B2 FeCo / DFT-PBEsol / basal-plane Drude plasma energy ħω_p: 6.386 eV / ħω_p,c: 6.388 eV / basal-plane ρλ: 7.118 10⁻¹⁶ Ω m² / product of resistivity and electron mean free path along the c direction: 7.138 10⁻¹⁶ Ω m²
PbSe in Fm-3m, on the lattice of PbS / PET-MAD-S 1.6 (machine-learned potential) / incompressibility: 73 GPa; vs lab value: PbSe (rock salt, Fm-3m): bulk modulus 47.9 GPa (298 K, high-pressure neutron powder diffraction)
Mg<sub>2</sub>SnSiAs<sub>4</sub> in C2 / DFT-PBE / calculated bandgap energy: 0.83 eV
La2Au2SnAs in P-6m2, -2% biaxial strain in the (0001) plane / DFT-PBE / N(E) within ~0.2 eV of E<sub>F</sub>: 0.952 states/eV per atom / strain-induced change in total energy: 7.786 meV atom⁻¹ / half-trace of the in-plane stress tensor (compression negative): -2.374 GPa
bismuth selenide in Pnma, biaxially strained by -0.8% in the (010) plane / MACE-MPA-0+D3(BJ) (machine-learned potential) / V/N: 27.7 Å³/atom; vs lab value: unstrained Bi2Se3 (Pnma): volume 28.11 Å³/atom (diffraction)
VTiNbO<sub>6</sub> in Cm / DFT-PBE / shortest O–neighbor distance in the first coordination shell: 1.866 Å / first-shell O bond distance (max.): 2.186 Å
hafnium silicate in P-42<sub>1</sub>m, under 2.5 GPa pressure / PBE0@PBE / calculated bandgap energy: 5.87 eV; vs lab value: HfSiO4 (amorphous) at ambient pressure: band gap 6.0 eV
Fe2AsBr in P-6m2, #187, ferromagnetic (10-10) planes stacked antiferromagnetically / DFT-PBEsol / ρ: 6.366 g/cm^3 / ⟨d<sub>NN</sub>⟩: 2.410 Å
PtSTe in P-6m2 / DFT-r2SCAN (remark: doubtful: it includes the strain energy of another functional's geometry) / formation energy: 0.07 eV/atom
Föppl-structure lithium peroxide / GW (G0W0@PBE) / calculated lowest direct band-gap energy E<sub>dir</sub>: 5.326 eV; vs lab value: optical gap 3.0 eV (powder, 295 K, UV/Vis diffuse reflectance)
NaLaHfSnO<sub>6</sub> in I-4, uniaxial [110] strain of -0.8% / MS2 / m<sub>e</sub>*: 0.64 mₑ
Pb<sub>2</sub>SnTiO<sub>6</sub> in Fm-3m / DFT-PBEsol / V/N: 12.8 Å³/atom
2H-gallium phosphide, +4.5% (11-20) biaxial strain, out-of-plane dimension fixed / DFT-PBEsol / strain-induced change in total energy: 47.09 meV atom⁻¹ / half-trace of the in-plane stress tensor (compression negative): 7.752 GPa
Ga<sub>6</sub>SbPSe<sub>4</sub> in C2/m / PET-MAD-S 1.6 (machine-learned potential) / incompressibility: 58 GPa
NbTiN<sub>2</sub> in R3m / DFT-PBEsol / N(E) within ~0.2 eV of E<sub>F</sub>: 0.550 states/eV per atom / mean carrier speed at the Fermi energy: 4.106 10⁵ m/s / intraband plasma frequency ω<sub>p</sub> (isotropic average): 4.872 eV / basal-plane Drude plasma energy ħω_p: 4.941 eV / directionally averaged resistivity–mean free path product: 9.812 10⁻¹⁶ Ω m² / basal-plane ρλ: 9.194 10⁻¹⁶ Ω m²; vs lab value: Ti0.5Nb0.5N (alloy, Fm-3m): plasma energy 8.57 eV (film, ellipsometry)
Sb2AsPO10 in C2, -0.75% uniaxial strain along [001] / HSE06@PBE / calculated bandgap energy: 3.90 eV
HfPtSe<sub>4</sub> in P-3m1 / DFT-PBE / N(E) within ~0.4 eV of E<sub>F</sub>: 0.147 states/eV per atom
SnReS<sub>3</sub>Se in P3m1 / MACE-MPA-0 (machine-learned potential) (remark: doubtful: it includes the strain energy of another functional's geometry) / formation energy: -0.09 eV/atom
Mg2CeCu9 in P63/mmc, No. 194 / DFT (LDA) (remark: doubtful) / N(E) within ~0.4 eV of E<sub>F</sub>: 0.895 states/eV per atom
zinc-blende GaAs in F-43m / DFT-r2SCAN / calculated bandgap energy: 0.94 eV; vs lab value: band gap 1.43 eV (bulk)
HfWCN in R3m / PET-OMat-S (machine-learned potential) / V/N: 11.2 Å³/atom
VCr<sub>2</sub> in P-3m1 / DFT-PBEsol / unit cell dimension a: 2.715 Å / c: 5.659 Å / ρ: 7.123 g/cm^3 / ⟨d<sub>NN</sub>⟩: 2.411 Å
indium monosulfide, 2D sheet, uniaxially strained by +2.4% along a shortest lattice vector, transverse dimensions unchanged / DFT-PBEsol / calculated lowest direct band-gap energy E<sub>dir</sub>: 1.752 eV
magnesium gallium selenide in I-42m / DFT-PBE / ρ: 4.353 g/cm^3 / ⟨d<sub>NN</sub>⟩: 2.483 Å / unit cell dimension a: 5.548 Å / c: 11.89 Å / mean distance d<sub>avg</sub> of the 4 nearest atoms from the Mg site: 2.595 Å
Ta<sub>2</sub>Se<sub>8</sub>I in I422, biaxially strained by +1.6% in the (001) plane / DFT-PBE / unit cell dimension a: 9.925 Å / c: 12.96 Å / ρ: 5.833 g/cm^3 / ⟨d<sub>NN</sub>⟩: 2.547 Å / shortest I–neighbor distance in the first coordination shell: 3.389 Å / first-shell I bond distance (max.): 3.389 Å; vs lab value: unstrained Ta2Se8I (tetragonal, I422): a = 9.531, c = 12.824 Å (X-ray diffraction)
W<sub>2</sub>Ta<sub>2</sub>SSe<sub>7</sub> in P3m1 / revPBE (remark: doubtful: it includes the strain energy of another functional's geometry) / formation energy: -0.63 eV/atom
Mn<sub>2</sub>RuPtSb<sub>2</sub> in Pmn2<sub>1</sub> / MACE-MPA-0 (machine-learned potential) / V/N: 17.9 Å³/atom
Zr<sub>2</sub>Sn<sub>3</sub>O<sub>10</sub> in Cmmm / DFT-r2SCAN / formation energy: -2.58 eV/atom
alpha-molybdenum diboride in P6/mmm / vdW-DF-cx / formation energy: -0.32 eV/atom; vs lab value: formation enthalpy -96.2 kJ/mol, or -0.332 eV/atom (hexagonal, 298 K)
AuCoSn<sub>2</sub> in Pmma / PET-OMat-S (machine-learned potential) / min. optical phonon freq. at Γ (imag. as negative): 24.20 1/cm
Cu<sub>2</sub>TlSe<sub>2</sub> in I4/mmm, uniaxial [100] strain of -1.5% / DFT-PBEsol / calculated bandgap energy: 0.00 eV
Sr2TiMoO6 in Fm-3m, No. 225 / DFT-r2SCAN / N(E) within ~0.2 eV of E<sub>F</sub>: 0.331 states/eV per atom